DFT results

r²SCAN gives Ag2NiAl [P3m1] (at 2.5 GPa) (remark: doubtful) a Fermi-surface average of vF of 5.816 10⁵ m/s.
PBEsol predicts that NiAg3 [I4/mmm] has a Fermi-surface average of vF of 5.480 10⁵ m/s.
SCAN predicts that L12 Ni3Ge [Pm-3m] has a Fermi-surface average of vF of 1.685 10⁵ m/s.
PBE predicts that CuGaO2 [P3m1] (at 2 GPa) has a Fermi-surface average of vF of 1.339 10⁵ m/s, a near-EF spin polarization of -26.63 % and a max. atomic spin moment ms of 0.128 μ_B.
PBEsol predicts that V2MoRu [Fm-3m] (remark: doubtful) has a Fermi-surface average of vF of 3.110 10⁵ m/s.
PBEsol+SOC gives GeTiCSn [P3m1] (on the lattice of GeSiCSn) a Fermi-surface average of vF of 1.921 10⁵ m/s.
PBEsol predicts that ordered In0.5Al0.5 [Pm-3m] (remark: doubtful) has a Fermi-surface average of vF of 14.42 10⁵ m/s.
PBEsol gives cubic YSn3 a Fermi-surface average of vF of 7.230 10⁵ m/s, an isotropic shear modulus μ (Hill approximation) of 21.62 GPa, a polycrystalline Young's modulus (Hill) of 58.46 GPa, a c11 of 81.19 GPa, a c12 of 58.35 GPa and a c44 of 33.09 GPa.
r²SCAN gives Heusler FeCo2In [Fm-3m] a Fermi-surface average of vF of 4.297 10⁵ m/s and a max. atomic spin moment ms of 2.994 μ_B.
LDA gives rock-salt AgF [Fm-3m] a Fermi-surface average of vF of 2.234 10⁵ m/s, a c11 of 109.8 GPa, a c12 of 90.11 GPa and a c44 of -10.53 GPa.
r²SCAN gives δ-TiH2 a Fermi-surface average of vF of 1.972 10⁵ m/s.
PBEsol predicts that WC-type VN has a Fermi-surface average of vF of 2.528 10⁵ m/s, a free-carrier plasma energy averaged over all directions of 1.771 eV, an ab-plane unscreened plasma frequency of 1.819 eV, a c-axis Drude plasma frequency of 1.672 eV, a ρ × λ (directional average) of 46.86 10⁻¹⁶ Ω m² and a ρ0λ within the basal plane of 43.76 10⁻¹⁶ Ω m². Experiment gives VN (Fm-3m) a plasma energy of 8.04 eV (film, 295 K, Drude-Lorentz fit to published optical spectra) and a plasma energy of 6.4 eV (film, 300 nm, spectroscopic ellipsometry).